- calcite-type InBO3: optB88-vdW calculated Eg (direct) 3.418 eV
- alpha-Si3N4, (0001)-plane biaxial strain: +3%, cell clamped out of plane: r²SCAN0 calculated Eg (direct) 6.739 eV; vs lab value: unstrained Si3N4 (P31c): optical gap 5.6 eV (powder, diffuse reflectance edge)
- SnCl2, nanosheet, constrained to the PbCl2 lattice: HSE06@PBE calculated Eg (direct) 4.169 eV
- Al2MgS2Se2 (R-3m), -1.6% biaxial strain parallel to (0001): SCAN calculated Eg (direct) 3.131 eV
- ordered ZnS0.5Se0.5 (P-4m2), +1.5% biaxial strain parallel to (110): HSE06@PBE calculated Eg (direct) 2.375 eV
- trigonal Se (P3221): HSE06@PBE calculated Eg (direct) 1.895 eV; vs lab value: smallest direct gap 1.95 eV (at an unstated temperature)
- ordered In0.5Al0.5N (P3m1): PBE+rVV10L calculated Eg (direct) 0.849 eV; vs lab value: In0.5Al0.5N (alloy, wurtzite, P63mc): optical gap 2.56 eV (film, sputtered on sapphire, degenerate n-type 10^20-10^21 cm-3, Burstein-Moss shifted)
- ordered Ga0.75Al0.25As0.75Sb0.25 (Pmm2): DFT-LDA calculated Eg (direct) 0.391 eV
- HfWO5 (Pmn21), at 10 GPa: PBE0@PBE calculated Eg (direct) 3.136 eV
- Cs5SeCl3 (P-62m): HSE06@PBE calculated Eg (direct) 1.860 eV
- ZnK6S4 (P63mc), +1.5% strain along the [11-20] axis, no transverse cell relaxation: HSE06@PBE calculated Eg (direct) 2.997 eV
- ZnO (P42/mnm), uniaxially strained by -0.75% along [100]: HSE06@PBE calculated Eg (direct) 2.596 eV; vs lab value: unstrained ZnO (hexagonal, P63mc): band gap 3.3 eV
- ordered Ge0.2Si0.8 (C2/m), uniaxially strained by +1% along [010]: GFN1-xTB (tight binding) calculated Eg (direct) 0.746 eV
- BiSbTe3, nanosheet: DFT (PBEsol) calculated Eg (direct) 0.999 eV
- InGa2N3 (P-3m1): r2SCAN meta-GGA calculated Eg (direct) 1.880 eV
- gamma-Ge3N4 (Fd-3m): DFT (PBEsol) (remark: doubtful) calculated Eg (direct) 2.137 eV